Crystal  Symmetry  Case  Method  Remark  Result  experiment
Ni3Si  Pm-3m  on the lattice of Ni3Ge  DFT (PBE)  -  highest spin magnetic moment among all atomic sites 0.000 Bohr magnetons; Drude ħω_p (rms average over x, y and z) 1.680 eV; bulk resistivity × MFP, directional mean 26.58 10⁻¹⁶ Ω m²; Poisson's ratio from the Hill-averaged bulk and shear moduli 0.271; polycrystalline P-wave velocity 6.024 km s⁻¹; transverse sound velocity v_t of the polycrystalline aggregate 3.377 km s⁻¹  -
Cs2CdPbF6  Fm-3m  -  PET-MAD-S 1.6 (machine-learned potential)  -  polycrystalline P-wave velocity 3.724 km s⁻¹; transverse sound velocity v_t of the polycrystalline aggregate 1.932 km s⁻¹; Debye temperature from elastic constants 237.2 K  -
Sr2GeTiO6  P-3m1, trigonal  -  BLYP  doubtful  conduction-band effective mass 2.00 m0  -
CuGaS2  P4/mmm, tetragonal  -  PBEsol+D3  -  average DOS within approximately ±0.2 eV of the Fermi level 0.379 states/eV per atom; ⟨v_F⟩ 7.010 10⁵ m/s  -
ordered In0.75Al0.25N  P3m1, trigonal  with the lattice vectors of Ga3AlN4  GW (G0W0@PBE)  -  calculated minimum direct band gap 1.567 eV  -
CdSiO3  C2/m, monoclinic  biaxially strained by -4.5% in the (100) plane  DFT (PBE)  -  mean atomic volume 14.0 Å^3/atom  unstrained CdSiO3 (P21/c): volume = 12.62 Å³/atom (293 K, diffraction)
ordered CdS0.75Se0.25  P-43m, cubic  -  PET-OMAD-S (machine-learned potential)  -  mean atomic volume 25.5 Å^3/atom  -
Ba2Zr2N3F3  P4mm, tetragonal  biaxially strained by -1% in the (001) plane  DFT (PBE)  doubtful: the k-mesh, or the interpolation on it, may be too coarse  average DOS within approximately ±0.2 eV of the Fermi level 0.135 states/eV per atom  -
ordered AlSe0.5S0.5  R3m, rhombohedral  -  PBE+D3  -  lowest zone-centre optic mode frequency (negative when imaginary) 76.55 cm-1  -
HfTaSe2Te2  -  sheet  DFT (PBEsol)  doubtful  E_vac − E_F 4.77 eV  -
ZrPtSe3Te  -  sheet, under an in-plane biaxial strain of -2%  DFT (PBEsol)  -  nearest-neighbor distance averaged over all atoms 2.563 angstrom; separation of the outermost nuclei along the surface normal 3.575 angstrom; d_min(Pt–first shell) 2.511 angstrom; longest center-to-vertex distance in the Pt coordination polyhedron 2.673 angstrom  -
ScVCl6  P-31m  -  DFT-LDA  -  average DOS within approximately ±0.2 eV of the Fermi level 0.771 states/eV per atom; spin polarization P close to the Fermi level 99.98 %; highest spin magnetic moment among all atomic sites 1.685 Bohr magnetons  -
Zn5Ge3O8  Cm, monoclinic  pressurized to 1 GPa  rev-vdW-DF2  doubtful: the gap is so narrow that the bands may be inverted  hole effective mass (harmonic mean over directions) 1.616 m0  -
SbBN2  P3m1  -  rev-vdW-DF2  -  formation energy per atom 0.39 eV/atom  -
B3 MgTe  -  -  DFT (PBE)  -  Poisson's ratio from the Hill-averaged bulk and shear moduli 0.336; polycrystalline P-wave velocity 3.722 km s⁻¹; transverse sound velocity v_t of the polycrystalline aggregate 1.848 km s⁻¹; Debye temperature from elastic constants 189.8 K  -
CuBiPI  R3m, rhombohedral  -  DFT-LDA  -  mean atomic volume 24.0 Å^3/atom  -
ordered BaZr0.5Ti0.5O3  P4/mmm, tetragonal  (001) biaxial strain, ε_∥ = -2.25%, ε_⊥ = 0  optB88-vdW  doubtful  hole effective mass (harmonic mean over directions) 1.236 m0  -
La2TiFeO6  P4/mmm, tetragonal  -  PBE+U  doubtful  net magnetic moment μ 0.42 μB per atom  -
CdGeNAs  P3m1, trigonal  -  PBE0  -  calculated band gap 1.12 eV  -
InTe  -  sheet  PBE0@PBE  -  calculated band gap 2.55 eV  -
ordered Ge0.2Si0.8C  P3m1, trigonal  -  GFN1-xTB (tight binding)  -  calculated band gap 2.15 eV  -
MnMoAs2Cl2  Cm, monoclinic  (001) biaxial strain, ε_∥ = +2.4%, ε_⊥ = 0  rev-vdW-DF2  -  average DOS within approximately ±0.2 eV of the Fermi level 0.521 states/eV per atom; spin polarization P close to the Fermi level -6.63 %; highest spin magnetic moment among all atomic sites 2.698 Bohr magnetons; strain energy 8.992 meV per atom; average in-plane normal stress (+ tensile, − compressive) 3.001 GPa  -
Ru3Co  Pmm2  on the lattice of Ru3Pt  DFT (PBEsol)  -  nearest-neighbor distance averaged over all atoms 2.647 angstrom; mean Co-site bond distance (CN = 12) 2.679 angstrom  -
TaV2C3  P-6m2, hexagonal  -  DFT (PBE)  -  lowest zone-centre optic mode frequency (negative when imaginary) 94.35 cm-1  -
ordered In0.5GaAl0.5O3  R3, rhombohedral  -  PW91  -  conduction-band effective mass 0.22 m0  -
Ta2NbVO10  Amm2  -  PET-MAD-S 1.6 (machine-learned potential)  -  mean atomic volume 16.3 Å^3/atom  -
PbZnSeTe  R3m, rhombohedral  -  DFT (PBE)  -  mean atomic volume 34.9 Å^3/atom  -
Chevrel-phase LiMo6Se8  -  +3% axial strain along [1-100] at fixed cross-section  DFT (PBEsol)  doubtful  average DOS within approximately ±0.4 eV of the Fermi level 0.553 states/eV per atom  -
PdCu2AuSn2  I4mm, tetragonal  -  DFT (PBEsol)  -  mean atomic volume 17.0 Å^3/atom  -
PbAl2HfO6  I-42m, tetragonal  pressurized to 20 GPa  DFT (PBEsol)  -  mean atomic volume 9.5 Å^3/atom  -
ordered Si0.5Ge0.5  P63/mmc, hexagonal  -  r2SCAN+rVV10  -  mean atomic volume 17.7 Å^3/atom  -
ordered Na0.5Li0.5S  P-3m1, trigonal  -  DFT (PBE)  doubtful: it includes the strain energy of another functional's geometry  formation energy per atom -0.85 eV/atom  -